In experiments on Ga2Al3N5 (alloy, P63mc), the band gap is 5.0 eV (film, 10 K, band-edge photoluminescence peak). When Ga2Al3N5 [R3m] is calculated with DFT-HSE06, the computed minimum direct energy gap is 4.184 eV.
When trigonal Al3 Bi1 Ga1 N3 [#156] is calculated with BEEF-vdW, the near-Fermi-level density of states (DOS, window half-width ≈ 0.2 eV) is 0.168 states/eV per atom.